Simulation summary

formula	symmetry	system	method	remark	result	expt.
orthorhombic KZrF5	Immm	-0.5% biaxial strain in the (001) plane	DFT (LDA)	-	strain energy per atom 0.401 meV atom⁻¹; average in-plane stress (tensile positive) -0.729 GPa	-
tetragonal Fr2SbIBr4	I4mm	-	DFT-r2SCAN	doubtful	conduction-band effective mass 1.53 m₀	-
Pb2Sn2SeTe3	R-3m	-	DFT-r2SCAN	-	calculated minimum vertical band gap 0.455 eV	-
MoPt3	I4/mmm	-	DFT-r2SCAN	-	V/N 15.2 Å³/atom	-
HgTlInSnBr4	Cm	-	DFT-PBEsol	-	mh* (harmonic average over directions) 0.460 m₀; arithmetic mean of the Voigt and Reuss shear moduli 7.75 GPa; aggregate Young's modulus Y (VRH) 20.59 GPa; Poisson's ratio νH in the Hill approximation 0.328; longitudinal wave speed cL in a polycrystal 2.178 km s⁻¹	-
NbRuIrCo	Pmmm	+1.6% biaxial strain in the (001) plane	MACE-MPA-0 (machine-learned potential)	-	V/N 14.3 Å³/atom	-
HgGaBr4	P-1	-	r2SCAN+D3(BJ)	-	a-axis lattice constant 6.690 angstrom; lattice constant b 6.773 angstrom; lattice parameter c 9.792 angstrom; ρ_calc 5.214 g/cm3; average nearest-neighbor distance 2.378 angstrom; minimum first-shell distance around Hg 2.578 angstrom	-
rhombohedral Ir4Ni	R-3m	-	vdW-DF2	-	density of electronic states g(E) within roughly 0.2 eV on either side of the Fermi level 1.184 states/eV per atom	-
rhombohedral In3Te4	R-3m	+0.5% biaxial strain in the (0001) plane	DFT (LDA)	-	V/N 29.6 Å³/atom	-
hexagonal Sc2CSb	P63/mmc	-	HISS	-	density of electronic states g(E) within roughly 0.2 eV on either side of the Fermi level 0.223 states/eV per atom	-
rhombohedral Cd7S5Te2	R3m	-	DFT-PBEsol	-	elastic stiffness constant C44 12.98 GPa; Poisson's ratio νH in the Hill approximation 0.367; longitudinal wave speed cL in a polycrystal 3.755 km s⁻¹; vt (polycrystal) 1.722 km s⁻¹; Debye temperature from elastic wave velocities 192.1 K	-
paratellurite (TeO2)	-	+2.4% uniaxial strain along [100]	DFT-r2SCAN	-	lowest zone-centre optic mode frequency (negative when imaginary) 60.81 cm⁻¹; mean high-frequency relative permittivity 4.996; long-wavelength refractive index n∞ averaged over polarisation directions 2.235	unstrained TeO2 (P41212): refractive index = 2.26 (at 633 nm); unstrained TeO2 (alpha, tetragonal paratellurite, P41212): electronic permittivity = 5.38 (single crystal, along c, 300 K, FT-IR reflectance)